| Compound | Space group | System | Theory | V/N [Å^3/atom] | lab value |
|---|---|---|---|---|---|
| MgInGa4Se8 (magnesium indium gallium selenide) | F-43m, #216 | - | r2SCAN | 23.6 | - |
| Fr6H2BrCl3 | Cm | - | PBEsol | 40.9 | - |
| MoSi (molybdenum silicide) | Pm-3m, #221 | - | TM | 13.9 | - |
| ZnTe | F-43m | - | BLYP | 31.6 | volume 28.22 Å³/atom (diffraction) |
| CsRbLi4AsP | Pmm2, #25 | - | r²SCAN+rVV10 | 24.7 | - |
| HfZrTi8Mn2 | P-1 | - | PET-OMat-S (machine-learned potential) | 16.8 | - |
| Y4InGaN6 (yttrium indium gallium nitride) | P2/m, #10 | - | r2SCAN | 13.4 | - |
| In2MnSnS4 (indium manganese tin sulfide) | I-42m, #121 | - | PBEsol | 23.1 | - |
| Pb3SSe2 | P-3m1, #164 | - | WC | 27.4 | - |
| ordered Mg0.5Zn0.5S | P3m1, #156 | - | mBEEF | 21.4 | - |
| Sr3Ag2Mg2P4 | P-3m1 | - | CAM-B3LYP | 23.6 | - |
| InSi2HS | P3m1 | - | r²SCAN+rVV10 | 20.8 | - |
| Li6OTe2 | Fm-3m, #225 | - | r2SCAN | 17.5 | - |
| LuAu5 | F-43m | - | PBEsol | 18.7 | - |
| Nb-Ru compound Nb2Ru | C2/m, #12 | - | PBEsol | 16.2 | - |
| LaMoGeN | P4/nmm, #129 | - | PBEsol | 17.2 | - |
| In3Ga2As4Sb | R3m, #160 | at 1.5 GPa | PET-OMAD-S (machine-learned potential) | 26.5 | - |
| LaPtPb3 | I4mm | - | AM05 | 27.9 | - |
| NiAgTe | P4/nmm | - | HSE06 | 18.5 | - |
| GaAl2BN4 | I-42m | at 9 GPa | PBEsol | 9.0 | - |
| Mg2GeO4 (magnesium orthogermanate) | Fd-3m, #227 | -2% biaxial strain in the (001) plane | r2SCAN | 9.8 | unstrained Mg2GeO4 (Fd-3m): volume 10.01 Å³/atom (diffraction) |
| V2Ni2PtPd | Pmm2 | -0.5% biaxial strain in the (100) plane | OFR2 | 12.6 | - |
| La2Cu2GeSi | P4mm | - | r2SCAN | 21.5 | - |
| Pb2BeSSe2 | Imm2, #44 | - | TM | 22.8 | - |
| Sc2HfTe4 (scandium hafnium telluride) | Cmmm, #65 | +1% biaxial strain in the (001) plane | r2SCAN | 28.5 | - |
| double perovskite Ba2ScSbO6 | - | - | LDA | 13.4 | - |
| Rh-Cu-Al compound Rh3CuAl4 | P4/mmm, #123 | - | r2SCAN | 13.1 | - |
| Ba-Cu-Al compound BaCuAl6 | P4/mmm, #123 | - | PET-OMAD-S (machine-learned potential) | 20.0 | - |
| β-gallium monoselenide | - | at 1 GPa | vdW-DF2 | 27.1 | GaSe (P63/mmc) at ambient pressure: volume 24.13 Å³/atom (diffraction) |
| Sc2GaP (scandium gallium phosphide) | Cmcm, #63 | - | MACE-MPA-0 (machine-learned potential) | 19.6 | - |
| Ni2Se (nickel selenide) | Cmcm, #63 | - | rVV10 | 16.0 | - |
| Ti3O | R-3c | - | vdW-DF2 | 14.4 | Ti3O (P-31c): volume 13.72 Å³/atom (diffraction) |